First-principles data

Formula & Symmetry & System & Theory & Remark & Result & expt. \\
\hline
3R-tantalum(IV) selenide & R3m & P = 6 GPa & rev-vdW-DF2 & - & DOS within ~0.2 eV of EF 0.776 states/eV per atom; avg. Fermi velocity vF 2.925 10⁵ m/s & - \\
Hf3NbC4 & P4/mmm & - & DFT-PBEsol & - & DOS within ~0.2 eV of EF 0.213 states/eV per atom; Hill-averaged shear modulus GH 204.6 GPa; modulus of elasticity (Hill average) 488.8 GPa; elastic stiffness coefficient c11 527.8 GPa; elastic stiffness coefficient c12 162.6 GPa; elastic stiffness coefficient c13 106.4 GPa & - \\
TiCoSi (titanium cobalt silicide) & P4/nmm & P = 15 GPa & r²SCAN+rVV10 & - & DOS within ~0.2 eV of EF 0.696 states/eV per atom & - \\
Ti4WIr3 & I4/mmm & - & DFT-PBEsol & - & DOS within ~0.2 eV of EF 0.535 states/eV per atom; Hill-averaged shear modulus GH 83.79 GPa; modulus of elasticity (Hill average) 225.2 GPa; elastic stiffness coefficient c11 378.5 GPa; elastic stiffness coefficient c12 165.0 GPa; elastic stiffness coefficient c13 168.3 GPa & - \\
intermetallic Sc2TiGa & P4/mmm & keeping the Sc2HfGa lattice & DFT-r2SCAN & - & DOS within ~0.2 eV of EF 0.985 states/eV per atom; avg. Fermi velocity vF 2.846 10⁵ m/s; isotropically averaged Drude plasma energy 3.616 eV; bare in-plane plasma frequency ωp,ab 4.076 eV; unscreened plasma frequency along c 2.450 eV; orientation-averaged ρλ product 12.70 10⁻¹⁶ Ω m² & - \\
LaYRhGe (lanthanum yttrium rhodium germanide) & Amm2 & - & DFT-r2SCAN & - & DOS within ~0.2 eV of EF 0.633 states/eV per atom; avg. Fermi velocity vF 3.189 10⁵ m/s; isotropically averaged Drude plasma energy 2.796 eV; orientation-averaged ρλ product 22.72 10⁻¹⁶ Ω m² & - \\
intermetallic TaAu & P4/nmm & - & optB88-vdW & doubtful & DOS within ~0.2 eV of EF 0.800 states/eV per atom & - \\
HfAsP & P4/nmm & - & TPSS & - & DOS within ~0.2 eV of EF 0.344 states/eV per atom & - \\
ZrTi2Te6 & P-31m & - & HISS & - & DOS within ~0.2 eV of EF 0.188 states/eV per atom & - \\
intermetallic IrPt2 & P-3m1 & - & DFT-PBEsol & - & DOS within ~0.2 eV of EF 1.501 states/eV per atom; avg. Fermi velocity vF 3.985 10⁵ m/s; Hill-averaged shear modulus GH 115.9 GPa; modulus of elasticity (Hill average) 310.2 GPa; elastic stiffness coefficient c11 469.0 GPa; elastic stiffness coefficient c12 258.5 GPa & - \\
GaInAs2 (gallium indium arsenide) & R-3m & - & DFT-r2SCAN & - & DOS within ~0.2 eV of EF 0.529 states/eV per atom; avg. Fermi velocity vF 7.715 10⁵ m/s; isotropically averaged Drude plasma energy 7.317 eV; bare in-plane plasma frequency ωp,ab 7.320 eV; unscreened plasma frequency along c 7.310 eV; orientation-averaged ρλ product 8.683 10⁻¹⁶ Ω m² & - \\
intermetallic MgIrRhAl & F-43m & - & DFT-PBEsol & - & DOS within ~0.2 eV of EF 0.262 states/eV per atom; avg. Fermi velocity vF 9.442 10⁵ m/s; Hill-averaged shear modulus GH 106.8 GPa; modulus of elasticity (Hill average) 269.4 GPa; elastic stiffness coefficient c11 317.7 GPa; elastic stiffness coefficient c12 123.1 GPa & - \\
Sr2CaInO (strontium calcium indium oxide) & P4/mmm & - & MS-PBEl & doubtful & DOS within ~0.2 eV of EF 0.463 states/eV per atom & - \\
intermetallic SrNiZnAl2 & I4mm & keeping the SrPtZnAl2 lattice & optB88-vdW & - & DOS within ~0.2 eV of EF 0.633 states/eV per atom & - \\
intermetallic LaCd5 & P6/mmm & - & vdW-DF3-opt1 & - & DOS within ~0.2 eV of EF 0.449 states/eV per atom & - \\
MgTiCuIn & P4mm & - & SG4 & - & DOS within ~0.2 eV of EF 0.785 states/eV per atom; avg. Fermi velocity vF 2.706 10⁵ m/s; isotropically averaged Drude plasma energy 3.458 eV; bare in-plane plasma frequency ωp,ab 3.544 eV; unscreened plasma frequency along c 3.278 eV; orientation-averaged ρλ product 14.00 10⁻¹⁶ Ω m² & - \\
HfZrB4 (hafnium zirconium boride) & P6/mmm & - & TPSS & - & DOS within ~0.2 eV of EF 0.096 states/eV per atom & - \\
In4GaPSb4 & R3m & - & DFT-r2SCAN & - & DOS within ~0.2 eV of EF 0.037 states/eV per atom & - \\
Cu4SSeTe2 & P3m1 & - & r²SCAN+rVV10+SOC & - & DOS within ~0.2 eV of EF 0.721 states/eV per atom & - \\
intermetallic Cu2Al3 & P-3m1 & keeping the Pt2Al3 lattice & DFT (LDA) & - & DOS within ~0.2 eV of EF 0.325 states/eV per atom & - \\
SnSi3Ge4 & P3m1 & P = 1 GPa & MS-PBEl & - & DOS within ~0.2 eV of EF 0.078 states/eV per atom & - \\
Nb2MoZn & P4/mmm & - & MS0 & - & DOS within ~0.2 eV of EF 0.479 states/eV per atom & - \\
PdCu5 & P-62m & - & HSE03 & - & DOS within ~0.2 eV of EF 0.265 states/eV per atom & - \\
intermetallic PdIn2 & I4/mcm & (100)-plane biaxial strain: +1.6%, cell clamped out of plane & DFT-PBEsol & doubtful & DOS within ~0.2 eV of EF 0.379 states/eV per atom & - \\
intermetallic CaMg3 & Fm-3m & - & DFT-PBEsol & - & DOS within ~0.2 eV of EF 0.583 states/eV per atom; avg. Fermi velocity vF 6.239 10⁵ m/s; Hill-averaged shear modulus GH 17.31 GPa; modulus of elasticity (Hill average) 43.93 GPa; elastic stiffness coefficient c11 41.25 GPa; elastic stiffness coefficient c12 26.90 GPa & - \\
Ba2Al3Si (barium aluminum silicide) & P-6m2 & - & DFT-PBEsol & - & DOS within ~0.2 eV of EF 0.760 states/eV per atom; Hill-averaged shear modulus GH 28.88 GPa; modulus of elasticity (Hill average) 71.27 GPa; elastic stiffness coefficient c11 91.49 GPa; elastic stiffness coefficient c12 38.89 GPa; elastic stiffness coefficient c13 20.82 GPa & - \\
SrLuSb (strontium lutetium antimonide) & I4/mmm & - & DFT-r2SCAN & - & DOS within ~0.2 eV of EF 0.977 states/eV per atom & - \\
hexagonal molybdenum monophosphide & - & shear strain of +2.4% between the [11-20] and [0001] directions & WC & - & DOS within ~0.2 eV of EF 0.407 states/eV per atom; avg. Fermi velocity vF 6.015 10⁵ m/s & - \\
intermetallic BaCaIrGa & R3m & - & r²SCAN+SOC & - & DOS within ~0.2 eV of EF 0.689 states/eV per atom & - \\
hexagonal MnCoGe & P63/mmc & (10-10)-plane biaxial strain: +2.4%, cell clamped out of plane & DFT (LDA) & - & DOS within ~0.2 eV of EF 0.901 states/eV per atom; degree of spin polarisation around EF -31.23 %; maximum spin magnetic moment on a single atom 2.958 μ_B & MnCoGe (hexagonal Ni2In-type, P63/mmc): ordered moment = 2.4 μB (for Mn, NMR) \\
HfNbV2C4 (hafnium niobium vanadium carbide) & P2/m & keeping the HfNbTi2C4 lattice & DFT-PBEsol & - & DOS within ~0.2 eV of EF 0.482 states/eV per atom & - \\
SnZnS2 (tin zinc sulfide) & R-3m & - & DFT (LDA) & - & DOS within ~0.2 eV of EF 0.108 states/eV per atom; Hill-averaged shear modulus GH 28.24 GPa; modulus of elasticity (Hill average) 75.96 GPa; elastic stiffness coefficient c11 113.3 GPa; elastic stiffness coefficient c12 66.71 GPa; elastic stiffness coefficient c13 64.29 GPa & - \\